Computed values

Cr2GeC MAX phase [P63/mmc] | r²SCAN+D4 | net moment: 0.12 μB per atom
OsTe2 [Pa-3] | AM05 | lattice constant a: 6.381 Å [experiment: a = 6.382 Å (pyrite type)]
lithium lutetium fluoride [I4_1/a, no. 88] | r²SCAN+D4 | elastic constant C33: 185 GPa | elastic constant C44: 43.2 GPa | elastic constant C66: 22.3 GPa
Ce-Rh-In compound CeRhIn5 [P4/mmm, no. 123] | optB88-vdW | isotropic shear modulus: 38.7 GPa | isotropic Young's modulus: 97.9 GPa | isotropic Poisson's ratio: 0.263 | elastic constant C11: 125 GPa | elastic constant C12: 34.5 GPa | elastic constant C13: 46.4 GPa [experiment: C11 146.7 GPa (tetragonal HoCoGa5 type, single crystal, 300 K, resonant ultrasound spectroscopy), C12 45.8 GPa (tetragonal HoCoGa5 type, single crystal, 300 K, resonant ultrasound spectroscopy), C13 54 GPa (tetragonal HoCoGa5 type, single crystal, 300 K, resonant ultrasound spectroscopy)]